Calculated properties

BEEF-vdW gives TaSnPtS6 in Cm a volume of 23 Å³ per atom.
MACE-MPA-0+D3(BJ) (machine-learned potential) gives In4PAsSb2 in R3m, rhombohedral (at 0.5 GPa) a volume of 31 Å³ per atom.
optB88-vdW gives Al3BN2P2 in P-4m2, tetragonal (biaxial ε_∥ = +2.4%, (001) plane) a volume of 13 Å³ per atom.
Experiment gives AgInTe2 (I-42d) at ambient pressure a volume of 33.02 Å³/atom (diffraction). HSE06 predicts that AgInTe2 in I-42d (at 1.5 GPa) has a volume of 33 Å³ per atom.
N12 gives Rh5Ge3 in Cmmm, orthorhombic a volume of 14 Å³ per atom.
HSE06 predicts that Sn2ClF5 in I4mm, tetragonal has a volume of 23 Å³ per atom.
HSE06 predicts that Y6In2GaP3 in C2/m, monoclinic (biaxial ε_∥ = -0.5%, (010) plane) has a volume of 26 Å³ per atom.
LDA gives Zr2V2CN3 in Cmmm a volume of 10 Å³ per atom.
r²SCAN+D3(BJ) predicts that Ti2SSe2Te in P3m1 has a volume of 22 Å³ per atom.
BEEF-vdW gives BaSrCuAs2 in Cmc21, orthorhombic (remark: doubtful: it relaxed to a cell whose proportions differ from the given one's by over 8%) a volume of 30 Å³ per atom.
HSE12s gives VNi in P21/m, monoclinic a volume of 11 Å³ per atom.
r2SCAN predicts that ZrAl2Ga in P4/mmm, tetragonal has a volume of 17 Å³ per atom.